First-principles data

| Crystal | Symmetry | Case | Theory | Mean atomic volume [Å³ per atom] | lab value |
|---|---|---|---|---|---|
| Ba2HfO6Ti | Fm-3m, No. 225 | at 8 GPa | PET-OMAD-S (machine-learned potential) | 12.8 | - |
| AgAu | P-6m2, No. 187 | - | PBE | 18.0 | - |
| KS2Ti | R-3m, No. 166 | biaxially strained by +3% in the (11-20) plane | MACE-MPA-0 (machine-learned potential) | 21.9 | - |
| N4O6Ti5Zr | Cm, No. 8 | biaxially strained by +0.5% in the (001) plane | MACE-MPA-0+D3(BJ) (machine-learned potential) | 12.1 | - |
| AlGaIn2O6 | R3, No. 146 | - | PBE | 11.3 | - |
| F8GeSnSr2 | P4mm, No. 99 | - | r²SCAN+rVV10 | 14.7 | - |
| Pb2Pd | I4/mcm, No. 140 | biaxially strained by +3% in the (001) plane | PET-OMat-S (machine-learned potential) | 25.0 | unstrained Pb2Pd (I4/mcm): volume 22.95 Å³/atom (diffraction) |
| CuAu-I ordered In0.5Ga0.5As | P-4m2, No. 115 | - | vdW-DF-C09 | 26.1 | - |
| C2TaV | R-3m, No. 166 | - | PBEsol | 9.9 | - |
| Bi2Pd | P31m, No. 157 | - | PBE | 27.0 | Bi2Pd (I4/mmm): volume 24.46 Å³/atom (diffraction) |
| Pt3SSe7Ti | Pm, No. 6 | - | r²SCAN+D3(BJ) | 21.4 | - |
| ceria (CeO2) | Fm-3m | - | PET-OMat-S (machine-learned potential) | 13.6 | volume 13.18 Å³/atom (298 K, diffraction) |